## Sb<sub>3</sub>GaSe<sub>4</sub>Te<sub>2</sub>, neutral Sb vacancy (V<sub>Sb</sub>) (site 2 of 3) in a sheet, 20-atom cell
DFT (LDA) results
remark: doubtful
work function: 5.29 eV

## Sn2PbSi (R3m), (11-20) surface, 4.5 Å film
DFT-PBEsol results
work function: 4.30 eV

## FeCoB<sub>2</sub> (100) surface (Pmn2<sub>1</sub>), 6.0 Å film
DFT-PBE results
work function: 5.00 eV

## B20-type MnGe (001) surface, 9.5 Å film
DFT-PBEsol results
work function: 4.26 eV

## TiWO<sub>4</sub> (001) surface (P-42<sub>1</sub>m), 11.6 Å film
DFT (r2SCAN) results
work function: 3.73 eV

## TaWO4 (Cmmm), (010) surface, 14.2 Å film
DFT-PBE results
work function: 4.88 eV

## LaAlGe, (110) film, about 8 Å thick, with Ga for the outermost Al
DFT (LDA) results
work function: 3.74 eV

## ordered NbS<sub>0.5</sub>Te<sub>1.25</sub>Se<sub>0.25</sub>, sheet
r2SCAN+rVV10 results
remark: doubtful
work function: 5.17 eV

## BaAl4 (I4/mmm), (100) surface, 4.5 Å film
DFT-PBE results
work function: 3.43 eV

## MnFe2Ni3 (P2/m), (001) surface, 12.2 Å film
DFT (LDA) results
work function: 4.95 eV

## hcp Lu (11-20) surface, 10.5 Å film
DFT-PBE results
work function: 3.09 eV
experimental value: Lu (P63/mmc): work function 3.3 eV (experimental value quoted from Michaelson's 1977 compilation)

## SnO<sub>2</sub>, (110) film, about 7 Å thick, with Nb for the outermost Sn
DFT-PBE results
work function: 5.88 eV

## ordered Ga<sub>0.5</sub>Al<sub>0.5</sub>P<sub>0.5</sub>Sb<sub>0.5</sub> (11-20) surface (R3m), 6.2 Å film
DFT-PBEsol results
work function: 5.03 eV

## RuWO5 (Amm2), (010) surface, 9.8 Å film
DFT-PBEsol results
work function: 5.20 eV

## Li<sub>2</sub>ZnGe (110) surface (F-43m), 6.5 Å film
DFT (LDA) results
work function: 3.82 eV

## Ag3In, (111) film, about 10 Å thick, with Bi for the outermost In
DFT-PBEsol results
remark: doubtful
work function: 4.24 eV